Calculated properties

Formula; Space group; Case; Theory; Result; expt.
Pb2Sn2Se3Te; Amm2; -; r²SCAN+rVV10; "unit cell dimension a 8.771 angstrom; b-axis length 4.328 angstrom; lattice constant c 12.06 angstrom; mass per unit volume 7.372 g/cm³; mean nearest-neighbor separation 2.814 angstrom"; -
Ca2TaO3; No. 71; at a pressure of 16 GPa; r²SCAN; "unit cell dimension a 3.024 angstrom; b-axis length 4.486 angstrom; lattice constant c 10.03 angstrom; mass per unit volume 7.540 g/cm³; mean nearest-neighbor separation 2.232 angstrom; shortest Ca–neighbor distance in the first coordination shell 2.243 angstrom"; -
C7H13Cl2N; No. 19; at a pressure of 1 GPa; r²SCAN+D3(BJ); "unit cell dimension a 7.805 angstrom; lattice constant c 11.00 angstrom; mass per unit volume 1.529 g/cm³; mean nearest-neighbor separation 1.153 angstrom; shortest N–neighbor distance in the first coordination shell 1.059 angstrom; longest N bond length in the first coordination shell 1.059 angstrom"; C7H13Cl2N (P212121): a = 8.312, b = 9.493, c = 11.608 Å (293 K, diffraction, on the paper's own axes)
NaLiB2C2; No. 187; -; r²SCAN; "unit cell dimension a 2.774 angstrom; lattice constant c 30.60 angstrom; mass per unit volume 2.461 g/cm³; mean nearest-neighbor separation 1.899 angstrom; shortest Li–neighbor distance in the first coordination shell 2.365 angstrom; longest Li bond length in the first coordination shell 2.371 angstrom"; -
NbMoB2; No. 38; -; r²SCAN; "unit cell dimension a 3.120 angstrom; b-axis length 3.228 angstrom; lattice constant c 8.609 angstrom; mass per unit volume 8.063 g/cm³; mean nearest-neighbor separation 2.111 angstrom"; -
simple cubic barium bismuthate; -; -; PBEsol; "unit cell dimension a 4.364 angstrom; mass per unit volume 7.877 g/cm³"; BaBiO3 (orthorhombic): density 7.88 g/cm³
MnGaAl3; No. 74; (001)-plane biaxial strain: -0.75%; PBEsol; "unit cell dimension a 4.848 angstrom; b-axis length 9.567 angstrom; lattice constant c 6.460 angstrom; mass per unit volume 4.558 g/cm³; mean nearest-neighbor separation 2.428 angstrom; shortest Al–neighbor distance in the first coordination shell 2.424 angstrom"; -
VCrIr6; No. 123; -; r²SCAN; "unit cell dimension a 5.395 angstrom; lattice constant c 3.818 angstrom; mass per unit volume 18.77 g/cm³; mean nearest-neighbor separation 2.692 angstrom"; -